ZrIr7 [Fm-3m]; DFT (LDA); cell volume per atom: 14 Å3/atom
AgCu [R-3m]; MACE-MPA-0 (machine-learned potential); cell volume per atom: 15 Å3/atom
UNiC2 [P4/nmm]; DFT-HSE06 (remark: doubtful); cell volume per atom: 11 Å3/atom
BaNb6O16 [Amm2]; DFT-r2SCAN; cell volume per atom: 13 Å3/atom
MgC2 [P42/mnm], -0.75% biaxial strain in the (110) plane; DFT-r2SCAN; cell volume per atom: 13 Å3/atom
AlNbCN [P-6m2]; DFT-PBEsol; cell volume per atom: 10 Å3/atom
La3AsS3 [P2_1/m]; DFT-r2SCAN; cell volume per atom: 29 Å3/atom
La4Ga3FeO12 [P-1]; DFT-HSE06; cell volume per atom: 12 Å3/atom
CoPt5 [Amm2]; DFT-r2SCAN; cell volume per atom: 15 Å3/atom
CoRuAg16 [C2/m]; MACE-MPA-0 (machine-learned potential); cell volume per atom: 17 Å3/atom
Rb2Al2BiAsH2 [Pm], -0.8% uniaxial strain along [010]; PET-MAD-S 1.6+D3(BJ) (machine-learned potential); cell volume per atom: 25 Å3/atom
Sc4TiMnCu6 [P-3m1]; PET-OMat-S (machine-learned potential); cell volume per atom: 16 Å3/atom
RuCu3Al8 [C222], +1.2% biaxial strain in the (010) plane; DFT-r2SCAN; cell volume per atom: 15 Å3/atom
Sr2Ca4SeTe5 [C2/m], -2% uniaxial strain along [010]; DFT-r2SCAN; cell volume per atom: 33 Å3/atom
LaFeO3 (lanthanum orthoferrite) [Imma]; DFT-HSE06; cell volume per atom: 12 Å3/atom [measured: LaFeO3 (Pnma): volume = 12.11 Å³/atom (diffraction)]
NaAs3O4Br2 [Amm2]; DFT-HSE06; cell volume per atom: 16 Å3/atom